Calculated properties

Sn3Si2GeSe12 (P1) was studied in PBE (remark: doubtful), where its electron effective mass equals 0.37 m_e.
AlScTa2O8 (P2) was studied in SevenNet-l3i5+D3(BJ) (machine-learned potential), where its lowest optical phonon at the zone centre (negative if imaginary) equals 103.6 cm⁻¹.
Sn2SSe3 (C2/m) (+2% biaxial strain in the (100) plane) was studied in PBE+D3(BJ), where its energy relative to the unstrained cell equals 6.869 meV/atom and its mean in-plane stress, positive in tension equals 2.132 GPa.
A 2D sheet of GaSb was studied in LDA+SOC, where its density of states within about 0.2 eV of the Fermi level equals 0.427 states/eV per atom.
Within PBE, ZrSiO4 (P4/mmm) (remark: doubtful) is found to have a density of states within about 0.2 eV of the Fermi level of 0.028 states/eV per atom.
Within HSE06, a 2D sheet of GeSb2Te4 (+1% biaxial strain in its plane) is found to have a calculated band gap of 0.42 eV.
příbramite (CuSbSe2) (Pnma) was studied in GLLB-SC, where its calculated band gap equals 1.32 eV. In the lab, it shows an optical gap of 1.04 eV (taken as an indirect gap, at an unstated temperature, by diffuse reflectance, on a powder).
HfRhGe (P-62m) (at 4 GPa) was studied in r2SCAN, where its lattice constant a equals 6.525 Å, its lattice constant c equals 3.888 Å, its density equals 12.30 g/cm³, its mean distance to the nearest neighbour equals 2.587 Å, its shortest distance from Ge to its first shell of neighbours equals 2.500 Å and its longest distance from Ge to its first shell of neighbours equals 2.777 Å. Measurements on HfRhGe (P-62m) at ambient pressure find a = 6.591, c = 3.882 Å (X-ray powder diffraction).
A sheet of Ga2Se2Te (on the lattice of Sb2Se2Te) was studied in PBE (remark: doubtful), where its density of states within about 0.2 eV of the Fermi level equals 0.490 states/eV per atom.
4H-SiC (P63mc) (started as P63mc) was studied in rev-vdW-DF2, where its volume equals 10.4 Å³/atom. When SiC (R3m) is measured, the volume is 10.33 Å³/atom (diffraction).
Fe4Co3Pt (P4/mmm) (+2% biaxial strain in the (100) plane, other dimensions held) was studied in EAM (force field), where its energy relative to the unstrained cell equals 12.24 meV/atom and its mean in-plane stress, positive in tension equals 8.144 GPa.
NiWNb2Mo4 (P4/mmm) (+0.5% biaxial strain in the (001) plane) was studied in PBE, where its strain normal to the (001) plane equals -0.471 %.
Mg2TiSiO6 (R3) was studied in PBEsol, where its calculated smallest direct gap equals 3.519 eV.
TiTaRu2 (P4/mmm) was studied in PBEsol, where its lattice constant a equals 3.073 Å, its lattice constant c equals 6.249 Å, its density equals 12.13 g/cm³, its mean distance to the nearest neighbour equals 2.660 Å, its shortest distance from Ru to its first shell of neighbours equals 2.643 Å and its longest distance from Ru to its first shell of neighbours equals 3.241 Å.
Mo2SSe3 (P-6m2) (-0.75% biaxial strain in the (0001) plane) was studied in PBE+D3(BJ), where its volume equals 18.9 Å³/atom.
Within PBEsol, W3MoO12 (I4mm) (at 3 GPa) (remark: doubtful) is found to have an electron effective mass of 0.23 m_e.